At the DFT-LDA level, NiCoHfSi3 (R3m, rhombohedral) (under biaxial strain of +1% in the (0001) plane, other dimensions fixed) shows a density of states within about 0.2 eV of the Fermi level of 0.364 states/eV per atom, an energy relative to the unstrained cell of 3.274 meV/atom and a mean in-plane stress, positive in tension of 3.808 GPa.
At the PBE0 level, Cd2Rb2F4BrCl (I4mm, tetragonal) (pressure: 1 GPa) shows a calculated smallest direct gap of 5.436 eV.
At the PET-MAD-S 1.6+D3(BJ) (machine-learned potential) level, ordered Sc0.5In0.5N (I4_1/amd, tetragonal) (under biaxial strain of +1.5% in the (001) plane, other dimensions fixed) shows an energy relative to the unstrained cell of 7.304 meV/atom and a mean in-plane stress, positive in tension of 6.324 GPa.
Experimentally, BeZn2Se3 (alloy, F-43m) at ambient pressure has a refractive index of 2.4187 (ellipsometry in the visible). At the G0W0+BSE level, BeZn2Se3 (P3m1) (at 1 GPa) shows a refractive index at 589 nm with excitons of 2.590.
At the PET-OMAD-S (machine-learned potential) level, Al3YO6 (R3, rhombohedral) ([0001] axis strained uniaxially by +1.5%) shows an energy relative to the unstrained cell of 1.933 meV/atom and a uniaxial stress, positive in tension of 4.387 GPa.
At the SevenNet-l3i5 (machine-learned potential) level, La2AsTe (R-3m, rhombohedral) shows an elastic constant C44 of 39.18 GPa, a Poisson's ratio (Hill average) of 0.308, a longitudinal speed of sound in a polycrystal of 3.775 km/s, a transverse speed of sound in a polycrystal of 1.988 km/s and an elastic Debye temperature of 207.9 K.
At the PET-MAD-S 1.6+D3(BJ) (machine-learned potential) level, CdSiCl6 (R-3) (remark: without LO-TO splitting) shows a highest zone-center phonon of 376 cm⁻¹.
According to HSE06 hybrid DFT, CuAlSnSe4 (I-4) (-2% biaxial strain in the (001) plane) has a lattice constant a of 5.547 Å, a lattice constant c of 11.31 Å, a density of 5.009 g/cm³, a mean distance to the nearest neighbour of 2.428 Å, a shortest distance from Al to its first shell of neighbours of 2.400 Å and a longest distance from Al to its first shell of neighbours of 2.400 Å.